Simulation summary

LaVO₄ (space group I4₁/a)
functional: r2SCAN
G: 47.9 GPa
modulus of elasticity: 129 GPa
Poisson's ratio: 0.34
ρ_calc: 5.22 g/cm3
bulk modulus B: 135 GPa
universal anisotropy factor AU: 0.61
observed: LaVO4 (P21/c): bulk modulus 106 GPa (equation of state)